DFT results

- tetragonal NiAu₂O₄ (space group I4₁/a), +1% biaxial strain in the (001) plane, other dimensions held: DFT-PBE (remark: doubtful) N(E) within ~0.4 eV of EF 0.449 states/eV per atom
- orthorhombic ScNbPt₂ (space group Amm2): MACE-MPA-0 (machine-learned potential) volume per atom 18 Å^3/atom
- rhombohedral GaAl₃O₆ (space group R3̄): HSE06@PBE calculated direct gap Eg,dir 6.479 eV [measured: GaAl3O6 (alloy, R-3c): band gap = 7.88 eV (film, XPS energy-loss onset)]
- cubic Nb₇Mo (space group Pm3̄): TPSS N(E) within ~0.2 eV of EF 1.336 states/eV per atom
- tetragonal BeSO₄ (space group I4̄): MACE-MPA-0 (machine-learned potential) volume per atom 12 Å^3/atom [measured: volume = 11.59 Å³/atom (diffraction)]
- GeSi3 (space group Cm), -1% uniaxial strain along [001]: PBE0 calculated E_gap 1.6 eV
- Cr₂F₃Cl₃, 2D sheet, +1.6% uniaxial strain in its plane, at right angles to a shortest lattice vector: DFT-PBE (remark: doubtful) E_vac − E_CBM 4.6 eV
- trigonal Al₄Te₂SeS (space group P3m1): r2SCAN+D3(BJ) hole effective mass mh* harmonically averaged over directions 0.414 m_0
- CaCdZn10 (space group P6/mmm): PET-OMAD-S (machine-learned potential) volume per atom 16 Å^3/atom
- triclinic MgGe₂O₅ (space group P1̄): LAK (remark: doubtful) hole effective mass mh* harmonically averaged over directions 2.959 m_0
- tetragonal KTi₂CP (space group P4mm), -1.5% biaxial strain in the (110) plane: DFT-PBE calculated E_gap 0.0 eV
- Ti3Zn (space group Pm-3m): PW91 N(E) within ~0.2 eV of EF 1.140 states/eV per atom
- rhombohedral InAlO₃ (space group R3̄): MACE-MPA-0+D3(BJ) (machine-learned potential) volume per atom 11 Å^3/atom
- hexagonal IrCo₃ (space group P6̄m2): DFT-PBE magnetic moment 1.3 μB/atom
- lonsdaleite Ge, started as lonsdaleite: RPBE (remark: doubtful) shear modulus (VRH average) 43.31 GPa, VRH-averaged elastic modulus E 102.9 GPa, elastic modulus C11 120.2 GPa, elastic modulus C12 25.76 GPa, elastic modulus C13 17.41 GPa, elastic modulus C33 132.4 GPa [measured: Ge (Fd-3m): shear modulus = 54.5 GPa (isotropic aggregate from single-crystal data), Young's modulus = 132 GPa]
- orthorhombic Sc₃TaO₇ (space group C222₁), +1.6% biaxial strain in the (010) plane: MACE-MPA-0+D3(BJ) (machine-learned potential) E_strain 6.427 meV atom⁻¹, average of the two in-plane principal stresses (tension taken as positive) 5.350 GPa